Calculated properties

* cubic dicesium tin hexaiodide (#225): r2SCAN meta-GGA calculated electronic band gap 0.45 eV
* diantimony trisulfide, freestanding sheet: DFT (PBE) calculated electronic band gap 1.37 eV
* tetragonal ordered ZnS$_{0.8}$Te$_{0.2}$ (#119): DFT (PBE) calculated electronic band gap 1.08 eV
* cubic perovskite caesium tin chloride: WC calculated electronic band gap 0.73 eV; vs measured: band gap = 2.83 eV (cubic perovskite, powder, 300 K, UV-visible diffuse reflectance)
* tetragonal ordered Ge$_{0.5}$Si$_{0.5}$O$_{2}$ (#113), (100) surface plane, film 4.3 angstroms in thickness: DFT (PBEsol) calculated electronic band gap 3.24 eV
* rhombohedral Cs$_{2}$HF (#166): HSE06@PBE calculated electronic band gap 4.34 eV
* monoclinic Sn$_{2}$Ge$_{3}$S$_{2}$Te$_{3}$ (#8), (010) surface plane, film 6.2 angstroms in thickness: HSE06@PBE calculated electronic band gap 0.59 eV
* tetragonal dicopper sulfide (#96), (001) surface plane, film 10.4 angstroms in thickness: HSE06 hybrid DFT calculated electronic band gap 2.18 eV; vs measured: bulk Cu2S (chalcocite, orthorhombic): band gap = 1.2 eV (direct)